Simulation summary

* BaMgO2 (space group P4/nmm): vdW-DF3-opt1 volume 15.0 Å³/atom
* α-Ta, -1% uniaxial deformation along [001]: PBEsol volume 17.6 Å³/atom; vs experimental value: unstrained Ta (Im-3m): volume = 18.06 Å³/atom (diffraction)
* Zn2Al (space group Cmmm): PET-OMAD-S (machine-learned potential) volume 14.9 Å³/atom
* S2 Sn1 Sr1 (space group #11): r²SCAN volume 26.7 Å³/atom